Y2HfS5 (C2/m); HSE06; computed Eg 2.33 eV
AcInN2 (Pnma); r²SCAN; computed Eg 0.89 eV
monoclinic Ga12O17 (C2/m); HSE06; computed Eg 3.60 eV
monoclinic ZrSnO3 (P21/c); HSE06; computed Eg 3.00 eV
hexagonal HfTaN2 (P63/mmc); r²SCAN; computed Eg 0.00 eV
PbLa3Mo6O24 (P1); r²SCANh; computed Eg 2.13 eV
tetragonal Cs2CaCl4 (I4/mmm); HSE06; computed Eg 6.42 eV
rhombohedral BiMg2ScO6 (R3); r²SCAN; computed Eg 2.58 eV
Ga5Al(BO3)6 (P-3); DD-r²SCANH with spin-orbit coupling; computed Eg 8.13 eV
HfZr2O6 (P21/c); HSE06; computed Eg 5.39 eV
rhombohedral MoBO3 (R-3c); r²SCAN; computed Eg 1.81 eV
monoclinic K5As4 (P21/c); r²SCAN+rVV10; computed Eg 0.00 eV
tetragonal LiAuO2 (P42/mmc); HSE06; computed Eg 2.78 eV
monoclinic GeSi6 (C2); HSEsol; computed Eg 1.53 eV
orthorhombic K2As3 (Fddd); HSE06; computed Eg 1.19 eV
KCu9MgMnSb4S13 (C2); HSE06; computed Eg 1.95 eV
orthorhombic neodymium indate (Pnma); HSE06 (remark: 4f levels left out); computed Eg 4.26 eV [experimental value: optical gap 4.13 eV (powder, diffuse reflectance)]
NaLaGd6Zr2N10 (P-6m2); HSE06; computed Eg 0.69 eV
orthorhombic Lu2HfSnS6 (Fdd2); HSE06; computed Eg 1.52 eV
monoclinic Sr2BiSbO6 (P21/c); HSE06; computed Eg 3.19 eV
triclinic PbLa7GaAl7O24 (P1); r²SCANh; computed Eg 1.71 eV
Rb2Te3 (Cmc21); HSE06; computed Eg 1.12 eV
monoclinic NiPdF8 (C2); HSE06; computed Eg 2.49 eV
Sr2CaSn2O7 (Cmc21); r²SCAN+rVV10; computed Eg 3.45 eV